With r2SCAN+rVV10, we obtain for C4H2B3N3 in R3m a shear modulus G of 97 GPa and a Young's modulus of 235 GPa.
Calculations on rhombohedral Sc₂VRe₃ in R3̄m, No. 166 with r2SCAN yield a shear modulus G of 79 GPa and a Young's modulus of 209 GPa.
Calculations on a (011)-oriented B19 WIr surface with r2SCAN yield a surface energy of 3.08 J m-2.
Calculations on triclinic PbHf₁₅O₃₂ in P1, No. 1 with r2SCAN yield a volume of 11.6 Å³ per atom.
With r2SCAN+rVV10, we obtain for a (112̄6)-oriented rhombohedral NbBe₃ surface in R3̄m, No. 166 a surface energy of 3.06 J m-2.
Calculations on a (103)-oriented orthorhombic Li₂ThTe₃ surface in Fddd, No. 70 with r2SCAN yield a surface energy of 0.35 J m-2.
With a fit to the RPA's screening (on r2SCAN's bands), we obtain for CO2 in I-42d an inverse screening radius of 1.59 Å⁻¹.
With r2SCAN, we obtain for orthorhombic Fe₁₇Pt₂ in Fmmm, No. 69 a formation energy of 0.01 eV atom⁻¹.
With r2SCAN, we obtain for the (11-28) surface of TiBeP in P63/mmc a surface energy of 0.95 J m-2.
Calculations on rhombohedral Ti₂PTe₂ in R3̄m, No. 166 with r2SCAN+rVV10 yield a calculated VBM–CBM gap of 0.00 eV. In the lab, it shows a band gap of 0 eV (rhombohedral tetradymite type, metallic, no gap).
Calculations on Ba4GeO6 in R-3c with r2SCAN yield a total magnetic moment per atom of 0.00 μ_B/atom.
With r2SCAN, we obtain for triclinic GdNb₂O₆ in P1̄, No. 2 a formation energy of -3.12 eV atom⁻¹.
With r2SCAN, we obtain for tetragonal Ba₃Ta₄O₁₂ in P4/mmm, No. 123 a γ (most stable face and termination) of 0.51 J m-2 and a WF of the most easily formed facet in its most stable termination of 1.36 eV.
With r2SCAN, we obtain for tetragonal KCo₂Ge₂ in I4/mmm, No. 139 a volume of 19.4 Å³ per atom.
Calculations on rhombohedral NbMo₃O₁₁ in R3m, No. 160 with r2SCAN (remark: the magnetic order is undecided) yield a total magnetic moment per atom of 0.07 μ_B/atom.
Calculations on monoclinic Y₂Be₂SiO₇ in P2₁, No. 4 with r2SCAN yield a shear modulus G of 92 GPa and a Young's modulus of 232 GPa.
Calculations on monoclinic Y₇ScO₁₂ in C2/c, No. 15 with HSE06 yield a calculated direct gap E_g^dir of 5.54 eV and a calculated fundamental gap including spin–orbit effects of 5.54 eV.
Calculations on a H interstitial in orthorhombic Li₃Nb₂VO₆ in Cmcm, No. 63 with the study of a defect (r2SCAN, against HSE06's band edges) yield a formation energy of the defect with the Fermi level at mid-gap, under growth conditions that favour it of 2.54 eV.
Calculations on triclinic HgCd₄ZnTe₂Se₄ in P1, No. 1 with r2SCAN+rVV10 yield a total magnetic moment per atom of 0.00 μ_B/atom.
Calculations on orthorhombic LaOF in Pnma, No. 62 with r2SCAN yield a bulk modulus B_0 of 117 GPa.
With HSE06, we obtain for orthorhombic MgCd₃O₄ in Cmmm, No. 65 a calculated VBM–CBM gap of 1.33 eV.
With r2SCAN, we obtain for the (10-17) surface of Pd2PtCu4 in R-3m (slab: large) an E_ads(F) from r2SCAN of -0.18 eV.
With r2SCAN, we obtain for LiC6 in P6/mmm a volume of 8.4 Å³ per atom.
Calculations on hexagonal Zr₂Be₂Cl in P6₃/mmc, No. 194 with r2SCAN yield a volume of 15.8 Å³ per atom.